Calculated properties

Calculations on MnCa5P4 (0 1 0) in Cm (6.1 Å thick film) with DFT-PBEsol (remark: not the ground state) yield a maximum local spin moment of 3.517 μ_B.
Calculations on HoOH (1 1 0) in F-43m (3.7 Å thick film) with DFT-r2SCAN yield a maximum local spin moment of 3.907 μ_B.
Calculations on VSiO3 (0 0 1) in C2/c (7.4 Å thick film) with HSE03 (remark: not the ground state) yield a maximum local spin moment of 2.330 μ_B.
With DFT-PBEsol, we obtain for RhCs2F4Cl2 in I4/mmm a maximum local spin moment of 0.600 μ_B.
With DFT-r2SCAN, we obtain for v_F^0 in Cu2SrBaS2F2 in P4mm (32-atom supercell) a maximum local spin moment of 0.041 μ_B.
With DFT-HSE06, we obtain for RuSrBa2O5 in Immm a maximum local spin moment of 0.271 μ_B.
Calculations on F_O (site 2 of 2) in a sheet of MoO2Cl2 (sublattice concentration 1/8) with HSEsol (remark: doubtful: the result may have an error that comes from the set-up or the analysis) yield a maximum local spin moment of 0.252 μ_B.
With TPSS, we obtain for Si_Ru^0 (site 1 of 3) in Ru3Ta2Si2 in R3m (28-atom supercell) a maximum local spin moment of 0.002 μ_B.
Calculations on tetragonal perovskite MnKF3 in I4/mcm with AM05 yield a maximum local spin moment of 4.506 μ_B. In the lab, MnKF3 (Pnma) shows an ordered moment of 4.8 μB (for Mn, give or take 0.2, at 10 K, by neutron diffraction, on a powder).
With HISS, we obtain for CoLaPoO6 (11-20) in P312 (10.4 Å thick film) a maximum local spin moment of 1.191 μ_B.
With DFT-HSE06, we obtain for cubic perovskite MnRbF3 (remark: not the ground state) a maximum local spin moment of 4.654 μ_B.
With HISS, we obtain for AuMnO3 (1 0 0) in P2_1/m (4.4 Å thick film) (remark: not the ground state) a maximum local spin moment of 3.490 μ_B.